Calculated properties

- Ag3Al (space group Cmmm), on the lattice of Zn3Al: DFT-r2SCAN average distance from each atom to its closest neighbor 2.708 Å, avg. NN distance at the Ag site (12 neighbors) 2.760 Å
- niobium dioxide (space group Cm): DFT (LDA) density of states within about 0.4 eV of the Fermi energy 0.464 states/eV per atom
- Nb2Ta2W3 (space group R-3m): DFT-PBEsol E_f -0.06 eV/atom
- InAlGa2TeSe3 (space group Cm), +1.6% biaxial strain in the (100) plane: HSE06+D3(BJ) V/N 26.7 Å^3/atom
- Rb3LuBrCl5 (space group P1): DFT-r2SCAN E_f -2.39 eV/atom
- BiInNi (space group F-43m): HSEsol computed band gap 0.00 eV
- Al3Au2Y (space group P6/mmm): DFT-PBEsol intrinsic resistivity at 300 K 16.5 uOhm cm
- Al2CNSc4 (space group P-3m1): PET-MAD-S 1.6 (machine-learned potential) elastic stiffness constant C44 56.34 GPa, Poisson's ratio νH in the Hill approximation 0.220, longitudinal sound velocity vl (polycrystalline) 7.274 km s⁻¹, transverse acoustic velocity vT in polycrystalline form 4.359 km s⁻¹, Debye temperature (elastic) 560.8 K
- N4Ti4Zr (space group I4/m), -4.5% biaxial strain in the (001) plane: DFT (LDA) (remark: doubtful: the average over energy may be far from the value at the Fermi level itself, and can even change the other way) density of states within about 0.2 eV of the Fermi energy 0.449 states/eV per atom
- HgMg4S2Se3 (space group R3m): DFT-r2SCAN harmonic mean of the directional hole effective masses 0.385 m0
- CdGa4P4S (space group R3m): DFT (LDA) electron band mass 0.09 m0
- Rb2TlGaSe6 (space group Cm): DFT-HSE06 V/N 30.7 Å^3/atom
- hafnium indium carbide (space group R-3m): DFT-PBEsol density of states within about 0.2 eV of the Fermi energy 0.236 states/eV per atom, Fermi-surface average of vF 6.280 10⁵ m/s, ħω_p (directional average) 4.137 eV, basal-plane Drude plasma energy ħω_p 4.814 eV, c-axis unscreened plasma energy 2.231 eV, orientationally averaged ρλ figure of merit 19.82 10⁻¹⁶ Ω m²
- Sc4HfTiIn6 (space group I4/mmm): DFT-PBEsol V/N 20.8 Å^3/atom
- Au3InSb (space group P-6m2): WC density of states within about 0.2 eV of the Fermi energy 0.500 states/eV per atom
- I6PoRb2 (space group I4/m): DFT-HSE06 computed minimum direct energy gap 2.628 eV
- Co4Ga3Mn (space group R-3m), -3.6% biaxial strain in the (0001) plane, other dimensions held: DFT-PBEsol density of states within about 0.2 eV of the Fermi energy 0.489 states/eV per atom, electron spin polarization in an energy window around EF 54.18 %, maximum atom-resolved spin moment 2.709 μB, strain energy 51.26 meV atom⁻¹, mean biaxial stress (tension positive) -22.12 GPa
- AlCu4GeScTi (space group P4/mmm): PET-OMAD-S (machine-learned potential) E_f -0.33 eV/atom
- TiRu6P4 (space group P-6m2): DFT-r2SCAN E_f -0.67 eV/atom
- GaO6ScW (space group P-31c): DFT-PBEsol electron band mass 1.11 m0
- CaAl2C2 (space group P-3m1), -2.4% biaxial strain in the (0001) plane: DFT-r2SCAN computed minimum direct energy gap 2.219 eV
- LuN2OTa (space group Pmc2_1): DFT-HSE06 (remark: doubtful: it includes the strain energy of another functional's geometry) E_f -1.98 eV/atom
- HfPd (space group P2_1/m): WC (remark: doubtful: it includes the strain energy of another functional's geometry) E_f -0.69 eV/atom [expt.: HfPd (Cmcm): formation enthalpy = -134.8 kJ/mol (high-temperature mixing calorimetry at 1400 K)]
- C2Na2Pd (space group P-3m1), -3.6% uniaxial strain along [0001], other dimensions held: DFT-PBEsol strain energy 31.51 meV atom⁻¹, uniaxial normal stress (compression negative) -16.65 GPa